Computed values

## GeLaNi (No. 129), using the LaRuGe cell parameters
vdW-DF3-opt1 results
average DOS within approximately ±0.2 eV of the Fermi level: 0.826 states/eV per atom

## Mn3ZnC (Pm-3m), +2.4% biaxial strain in the (110) plane
DFT-r2SCAN results
average DOS within approximately ±0.2 eV of the Fermi level: 0.388 states/eV per atom
spin polarisation of the electronic states near the Fermi level: -10.29 %
highest spin moment of any atom: 3.335 μB
mean in-plane normal stress in the tension-positive convention: 5.925 GPa
expt.: unstrained Mn3ZnC (Pm-3m): ordered moment = 1.3 μB (powder, for Mn, 295 K, neutron diffraction)

## Ge2NiPtSi2 (No. 166)
DFT-HSE06 results
average DOS within approximately ±0.2 eV of the Fermi level: 0.269 states/eV per atom

## Fe4Ga3 (No. 139)
DFT (LDA) results
average DOS within approximately ±0.2 eV of the Fermi level: 0.536 states/eV per atom
spin polarisation of the electronic states near the Fermi level: -25.40 %
highest spin moment of any atom: 2.444 μB

## Cr2Tl (I4/mmm)
mBEEF results
average DOS within approximately ±0.2 eV of the Fermi level: 0.708 states/eV per atom
mean Fermi velocity ⟨vF⟩: 3.926 10⁵ m/s

## CdLa2Si (No. 47)
DFT-HSE06 results
average DOS within approximately ±0.2 eV of the Fermi level: 0.461 states/eV per atom

## Li3Nb4 (No. 191)
DFT-r2SCAN results
remark: doubtful
average DOS within approximately ±0.2 eV of the Fermi level: 1.001 states/eV per atom

## Ba2GeZn (No. 225), using the Ba2ZnSn cell parameters
PBEsol+SOC results
average DOS within approximately ±0.2 eV of the Fermi level: 0.143 states/eV per atom